ZrTi3Mn6Cu2 in P3m1; r²SCAN; maximum local magnetic moment: 3.37 Bohr magnetons; J_s: 0.91 T; unsigned degree of spin polarisation at E_F: 4 %
ThTcCo3 in P-6m2; r²SCAN; volume: 16.7 Å³ per atom
perovskite CaTiO3 in Pnma; DD-r²SCANH; computed band gap E_g: 4.32 eV; vs measured: band gap 3.51 eV (powder, 295 K, UV-vis)
SrCaSc2O5 in C2/m; r²SCAN; formation enthalpy: -3.51 eV/atom
La2PdIrO6 in P-1; r²SCAN; maximum local magnetic moment: 0.44 Bohr magnetons; J_s: 0.00 T; energy change from FM to the most stable non-FM ordering: -6 meV per magnetic atom
Ge2SeS in Pm; r²SCAN+rVV10; formation enthalpy: -0.21 eV/atom
Li3Ti3SbTe4 in R3m; r²SCAN; shear modulus: 24 GPa; E-modulus: 60 GPa
TaCo3 in P63/mmc; r²SCAN; volumetric mass density: 12.46 g cm⁻³; D(E_F): 0.599 per eV per atom; vs measured: TaCo3 (α, Cu3Au type, Pm-3m): density 12.25 g/cm³ (X-ray density, metastable phase, X-ray diffraction)